Crystal	Symmetry	Method	Result	observed
bcc tantalum	-	RPBE	longitudinal speed of sound 4.11 km/s; transverse speed of sound 1.98 km/s; Debye temperature 249 K	longitudinal speed of sound = 4.1 km/s (polycrystal, 293 K), transverse speed of sound = 2.03 km/s, Debye temperature = 240 K (calorimetric, limit at 0 K)
antifluorite magnesium germanide	#225	r²SCAN	formation energy -0.36 eV per atom	formation enthalpy = -103 kJ/mol, or -0.355 eV/atom (least negative of the published measurements)
fct iron platinum	-	HSE06+D3	lattice constant a 2.713 Å; lattice constant c 3.700 Å	a = 2.722, c = 3.7 Å
Li₂ZnGe	#216	r²SCAN	formation energy -0.36 eV per atom	-